First-principles data

C16H11IO (space group P1) (at 1 GPa) was studied in rVV10 (remark: doubtful), where its effective mass of electrons equals 3.22 m_0.

Sr2Ta2O7 (space group C2/m) (on the lattice of Sr2Bi2O7) was studied in HSE06, where its computed minimum direct energy gap equals 5.766 eV. As measured, unstrained Sr2Ta2O7 (Cmcm) has a band gap of 4.6 eV.

Within PBEsol, Mg2SnCdSe4 (space group C2/m, No. 12) (-0.75% biaxial strain in the (010) plane) is found to have an atomic volume of 22.2 Å³/atom.

Within HSE06, NiAuCu2In8 (space group I4/mmm, No. 139) is found to have a Voigt–Reuss–Hill shear modulus of 33.62 GPa, a polycrystalline Young's modulus (Hill) of 87.08 GPa, an elastic stiffness coefficient c11 of 104.1 GPa, an elastic stiffness coefficient c12 of 54.00 GPa, an elastic stiffness coefficient c13 of 50.91 GPa and an elastic stiffness coefficient c33 of 117.2 GPa.

Rb2TeCl4Br2 (space group I4/mmm, No. 139) was studied in optB88-vdW, where its hole eff. mass (directional harmonic avg.) equals 1.337 m_0.

Ta2Mo5 (space group I4/mmm, No. 139) was studied in HSE12s, where its atomic volume equals 16.0 Å³/atom.

PdPt2Sb2 (space group R-3m, No. 166) was studied in r2SCAN, where its electronic DOS in a window of about ±0.2 eV centered on the Fermi energy equals 0.356 states/eV per atom.

LiIrSi2O6 (space group R3, No. 146) was studied in HSE06 (remark: without LO-TO splitting), where its highest optical phonon frequency at Γ equals 826 cm-1.

Within HSE06, CaAg6Sb2 (space group P4/mmm, No. 123) is found to have an electronic DOS in a window of about ±0.2 eV centered on the Fermi energy of 0.285 states/eV per atom, an elastic stiffness coefficient c12 of 32.80 GPa, an elastic stiffness coefficient c13 of 58.36 GPa and an elastic stiffness coefficient c44 of 15.30 GPa.

Within r2SCAN+D3(BJ), C16H8N2 (space group P-1, No. 2) (remark: doubtful: two programs disagree under rVV10) is found to have an a-axis lattice constant of 3.764 Å. In the lab, C16H8N2 (P-1) shows a = 3.798, b = 8.391, c = 9.099 Å (103 K, X-ray diffraction, on the paper's own axes).

Within HSE06, Sr3PbO4 (space group Pm-3m) is found to have an effective mass of electrons of 0.33 m_0.

Within r2SCAN, VPdCoNi (space group Pmmm) is found to have an electronic DOS in a window of about ±0.2 eV centered on the Fermi energy of 0.797 states/eV per atom and an average Fermi velocity of 1.959 10⁵ m/s.

TaNb4W5 (space group P4/mmm, No. 123) was studied in r2SCAN, where its bulk modulus equals 247 GPa.

Within PBEsol, Ta3NbRu4 (space group I4/mmm, No. 139) (+1.6% uniaxial strain along [110], other dimensions held) is found to have an electronic DOS in a window of about ±0.2 eV centered on the Fermi energy of 0.838 states/eV per atom, an E_strain of 5.099 meV/atom and a uniaxial stress σ (positive in tension) of 6.672 GPa.

Within PBEsol, Na2PdNiO4 (space group P2/m, No. 10) (spins parallel) is found to have an a-axis lattice constant of 5.330 Å, a unit-cell parameter b of 3.057 Å, a lattice constant c of 5.476 Å, a density of 5.417 g/cm³ and a mean nearest-neighbour distance of 2.115 Å.

Within PET-OMAD-S (machine-learned potential), LiGe2P3 (space group Imm2, No. 44) is found to have a Voigt–Reuss–Hill shear modulus of 28.12 GPa, a polycrystalline Young's modulus (Hill) of 72.15 GPa, an isotropic Poisson ratio (VRH) of 0.283, a polycrystalline longitudinal elastic wave velocity vl of 5.247 km s⁻¹, a speed of sound (shear waves, polycrystal) of 2.887 km s⁻¹ and a Debye temperature (elastic) of 352.3 K.